Simulation summary

r²SCAN predicts that ScAlN2 (P-4m2) (+1% biaxial strain in the (001) plane) has a lattice constant a of 3.294 Å, a lattice constant c of 4.602 Å, a density of 3.324 g/cm³, a mean distance to the nearest neighbour of 1.975 Å, a shortest distance from Sc to its first shell of neighbours of 2.086 Å and a longest distance from Sc to its first shell of neighbours of 2.086 Å. r²SCAN gives Sr₆ZrO₈ (strontium zirconium oxide) (Fm3̄m, no. 225) a lattice constant a of 10.14 Å, a density of 4.738 g/cm³, a mean distance to the nearest neighbour of 2.352 Å and a mean distance from Sr to its 6 nearest neighbours of 2.557 Å. r²SCAN predicts that Si₂C₃ (I4̄m2, no. 119) has a lattice constant a of 2.973 Å, a lattice constant c of 21.32 Å, a density of 3.251 g/cm³ and a mean distance to the nearest neighbour of 1.817 Å. r²SCAN gives Sr₃Ag₂Mg₂P₄ (strontium silver magnesium phosphide) (P3̄m1, no. 164) a lattice constant a of 4.365 Å, a lattice constant c of 15.57 Å, a density of 4.208 g/cm³, a mean distance to the nearest neighbour of 2.743 Å, a shortest distance from Sr to its first shell of neighbours of 3.163 Å and a longest distance from Sr to its first shell of neighbours of 3.671 Å. r²SCAN predicts that Ca₂MgNBi (P4/mmm, no. 123) has a lattice constant a of 4.948 Å, a lattice constant c of 4.349 Å, a density of 5.107 g/cm³ and a mean distance to the nearest neighbour of 2.518 Å. HSE06 gives KNaCu₂Se₂ (potassium sodium copper selenide) (P3̄m1, no. 164) a lattice constant a of 7.221 Å, a lattice constant b of 4.170 Å, a lattice constant c of 8.924 Å, a density of 4.290 g/cm³, a mean distance to the nearest neighbour of 2.694 Å and a mean distance from Na to its 12 nearest neighbours of 3.137 Å. r²SCAN gives Ag₄Al₃ intermetallic (Immm, no. 71) a lattice constant a of 2.975 Å, a lattice constant b of 3.921 Å, a lattice constant c of 19.62 Å, a density of 7.436 g/cm³, a mean distance to the nearest neighbour of 2.751 Å and a mean distance from Ag to its 12 nearest neighbours of 2.859 Å. r²SCAN gives zinc selenide (ZnSe) (P4₂/mnm, no. 136) a lattice constant a of 6.889 Å, a lattice constant c of 4.029 Å, a density of 5.014 g/cm³ and a mean distance to the nearest neighbour of 2.428 Å. As measured, ZnSe (zincblende, F-43m) has a density of 5.262 g/cm³. HSE06 predicts that Na₃TeO₃F₃ (R3, no. 146) (under 12 GPa) has a lattice constant a of 5.467 Å, a density of 4.382 g/cm³, a mean distance to the nearest neighbour of 1.971 Å and a change in volume of -16.05 %. r²SCAN predicts that Sr2AsBr (R-3m) (+2.4% biaxial strain in the (0001) plane) has a lattice constant a of 4.662 Å, a lattice constant c of 21.77 Å, a density of 4.014 g/cm³, a mean distance to the nearest neighbour of 3.178 Å, a shortest distance from Sr to its first shell of neighbours of 3.102 Å and a longest distance from Sr to its first shell of neighbours of 3.405 Å. r²SCAN gives AgTeF₆ (Fm3̄m, no. 225) (+0.8% biaxial strain parallel to (111)) a lattice constant a of 8.609 Å, a density of 3.639 g/cm³, a mean distance to the nearest neighbour of 2.029 Å, a shortest distance from F to its first shell of neighbours of 1.988 Å, a longest distance from F to its first shell of neighbours of 1.988 Å and a strain normal to the (111) plane of -1.405 %. r²SCAN gives Al₇P₂As₃Sb₂ (R3m, no. 160) a lattice constant a of 4.071 Å, a lattice constant c of 70.06 Å, a density of 3.562 g/cm³ and a mean distance to the nearest neighbour of 2.453 Å. HSE06 gives Cs2MoOBr5 (I4mm) a lattice constant a of 7.729 Å, a lattice constant c of 10.90 Å, a density of 3.965 g/cm³ and a mean distance to the nearest neighbour of 2.667 Å. r²SCAN gives tetragonal lead titanate (P4mm, no. 99) a lattice constant a of 3.842 Å, a density of 7.600 g/cm³, a mean distance to the nearest neighbour of 1.982 Å, a shortest distance from O to its first shell of neighbours of 1.741 Å and a longest distance from O to its first shell of neighbours of 1.976 Å. In experiments on it, a = 3.889 Å (macedonite, tetragonal) and the density is 7.9 g/cm³ (single crystal). r²SCAN gives Cs₄AuCuAs₂ (cesium gold copper arsenide) (C2/m, no. 12) a lattice constant a of 7.794 Å, a lattice constant b of 11.20 Å, a lattice constant c of 6.572 Å, a density of 5.454 g/cm³, a mean distance to the nearest neighbour of 3.008 Å and a β of the conventional cell of 90.85 °. r²SCAN predicts that rutile magnesium fluoride has a lattice constant a of 4.605 Å, a lattice constant c of 3.035 Å, a density of 3.215 g/cm³, a mean distance to the nearest neighbour of 1.972 Å and a shortest distance from Mg to another atom of 1.972 Å. When MgF2 (P42/mnm) is measured, a = 4.623, c = 3.052 Å (rutile, tetragonal, 300 K, synchrotron powder XRD) and the density is 3.148 g/cm³ (sellaite). r²SCAN gives CoCu₅ intermetallic (P4/mmm, no. 123) (+1.5% axial strain in the [001] direction) a lattice constant a of 2.476 Å, a lattice constant c of 11.18 Å, a density of 9.130 g/cm³, a mean distance to the nearest neighbour of 2.476 Å, a shortest distance from Co to its first shell of neighbours of 2.476 Å and a longest distance from Co to its first shell of neighbours of 2.563 Å. r²SCAN gives Ir₂ZnGa intermetallic (Fm3̄m, no. 225) a lattice constant a of 6.017 Å, a density of 15.84 g/cm³ and a mean distance to the nearest neighbour of 2.605 Å. HSE06+D3 gives Cu2TeI6 (R-3) a lattice constant a of 7.313 Å, a lattice constant c of 21.45 Å, a density of 5.096 g/cm³ and a mean distance to the nearest neighbour of 2.580 Å. GGA-PBEsol gives CuHg₂GaTe₃S (Cm, no. 8) (+3.6% biaxial strain parallel to (001)) a lattice constant a of 8.796 Å, a lattice constant b of 8.877 Å, a lattice constant c of 7.296 Å, a density of 6.886 g/cm³, a mean distance to the nearest neighbour of 2.499 Å and a shortest distance from Te to its first shell of neighbours of 2.586 Å. r²SCAN gives BaRh3B2 (P6/mmm) (-1% biaxial strain in the (0001) plane) a lattice constant a of 5.685 Å, a lattice constant c of 2.974 Å, a density of 9.328 g/cm³, a mean distance to the nearest neighbour of 2.341 Å, a shortest distance from Rh to its first shell of neighbours of 2.215 Å and a longest distance from Rh to its first shell of neighbours of 2.215 Å. r²SCAN predicts that chalcostibite copper antimony disulfide (+1% axial strain in the [001] direction) has a lattice constant a of 6.076 Å, a lattice constant b of 3.780 Å, a lattice constant c of 14.71 Å, a density of 4.905 g/cm³, a mean distance to the nearest neighbour of 2.327 Å and a shortest distance from Sb to its first shell of neighbours of 2.435 Å. As measured, CuSbS2 (Pnma) has a = 6.018, b = 3.796, c = 14.495 Å (diffraction, on the paper's own axes). As measured, unstrained CuSbS2 (chalcostibite, Pnma) has a density of 4.95 g/cm³ (natural mineral). HSE06 gives Rb₂KTeH (P4/mmm, no. 123) a lattice constant a of 5.592 Å, a lattice constant c of 5.466 Å, a density of 3.289 g/cm³ and a mean distance to the nearest neighbour of 2.994 Å. r²SCAN+D3(BJ) predicts that 3R-molybdenum diselenide (R3m, no. 160) (+1.2% biaxial strain parallel to (0001)) has a lattice constant a of 3.345 Å, a lattice constant c of 19.31 Å, a density of 6.759 g/cm³, a mean distance to the nearest neighbour of 2.535 Å, a shortest distance from Mo to its first shell of neighbours of 2.535 Å and a longest distance from Mo to its first shell of neighbours of 2.536 Å. In the lab, unstrained MoSe2 (2H, P63/mmc) shows a density of 6.9 g/cm³. In the lab, unstrained MoSe2 (3-layer polytype, R3m) shows a = 3.292, c = 19.392 Å (powder).